{"formula": "Sc4SeTe5", "sg": "Cm", "case": "sheet, 2 layers", "xc": "rev-vdW-DF2", "calculated electronic band gap [eV]": 0.41}
{"formula": "ZrS₃", "sg": "P2₁/m", "case": "vanadium-on-Zr substitution, under +2% of biaxial strain in the (001) plane, 25% V", "xc": "DFT-HSE06", "calculated largest Eg near the Fermi energy [eV]": 1.750, "calculated energy of the lowest unoccupied state relative to the highest occupied state [eV]": 1.750, "net spin magnetic moment per cell [μB]": 1, "maximum site-projected spin moment [μB]": 1.528, "lab value": "undoped ZrS3 (P21/m): band gap = 2.0 eV (roughly, at an unstated temperature)"}
{"formula": "ilmenite-type NaNbO3", "sg": "R-3", "case": "(10-11) surface, 17.7 Å film", "xc": "DFT-PBE", "remark": "doubtful: it includes the strain energy of another functional's geometry", "γ_surf [J/m2]": 0.67}
{"formula": "SnC(001)", "sg": "Pnnm", "case": "7.1 Å film", "xc": "DFT-PBE", "calculated electronic band gap [eV]": 0.00}
{"formula": "Sr₂AgO₄", "sg": "I4/mmm", "xc": "WC", "remark": "doubtful", "density of states N(E) averaged over approximately EF ± 0.2 eV [states/eV per atom]": 0.164}
{"formula": "LaH₂F(11-20)", "sg": "P6/mmm", "case": "4.1 Å film", "xc": "DFT-r2SCAN", "calculated electronic band gap [eV]": 3.68}
{"formula": "beta-Mg₂Si(110)", "case": "4.5 Å film", "xc": "DFT-PBEsol", "average nearest-neighbor distance [Å]": 2.677, "film thickness (nucleus to nucleus) [Å]": 2.163, "shortest interatomic contact [Å]": 2.677}
{"formula": "Mg₂Co", "sg": "P6₂22", "xc": "DFT-r2SCAN", "magnetic moment per atom [μB/atom]": 0.36}